First-principles data

Calculations on NiMg3O4 in Pm-3m, cubic ([110] axis strained uniaxially by +1.5%) with r2SCAN+rVV10 yield a mean atomic volume of 9.2 Å^3/atom. With SevenNet-0 (machine-learned potential), we obtain for Cd5S2Se3 in R-3m a mean atomic volume of 22.6 Å^3/atom. Calculations on Ca2TeCl2 in P-3m1, trigonal with LDA yield a mean atomic volume of 25.8 Å^3/atom. With PBEsol, we obtain for příbramite (CuSbSe2) in Pnma a mean atomic volume of 22.9 Å^3/atom. Calculations on Ga2InP2Sb in Imm2, orthorhombic ([010] axis strained uniaxially by -2.25%) with PET-OMAD-S (machine-learned potential) yield a mean atomic volume of 24.1 Å^3/atom. With r2SCAN, we obtain for Pt3PdTi2Zr2Si4 in Fmm2, orthorhombic a mean atomic volume of 17.9 Å^3/atom. With r2SCAN, we obtain for GaTa in P2_1/m, monoclinic a mean atomic volume of 16.2 Å^3/atom. Calculations on HfVGa in P4/nmm with PBEsol yield a mean atomic volume of 16.3 Å^3/atom. In the lab, ZnO (P63mc) shows a volume of 11.90 Å³/atom (298 K, diffraction). With PBEsol+D3(BJ), we obtain for ZnO (zinc oxide) in R3m, rhombohedral a mean atomic volume of 11.7 Å^3/atom. With r2SCAN+SOC, we obtain for RuVNbC in P-6m2, hexagonal a mean atomic volume of 12.6 Å^3/atom. With PBEsol, we obtain for Au2MgBa in R-3m, rhombohedral a mean atomic volume of 26.0 Å^3/atom. With PBEsol, we obtain for Ca2S5O in C2, monoclinic a mean atomic volume of 20.6 Å^3/atom. Calculations on 3R-niobium disulfide with optB88-vdW yield a mean atomic volume of 19.9 Å^3/atom. Calculations on In2V5Nb in I4/mmm, tetragonal with r2SCAN yield a mean atomic volume of 15.8 Å^3/atom. Calculations on AgSr2LiO4 in P4/mmm, tetragonal ([001] axis strained uniaxially by +3%) with MACE-MPA-0+D3(BJ) (machine-learned potential) yield a mean atomic volume of 14.4 Å^3/atom. With r2SCAN+SOC, we obtain for Ga2Mo3ZrC2 in P3m1, trigonal a mean atomic volume of 14.0 Å^3/atom.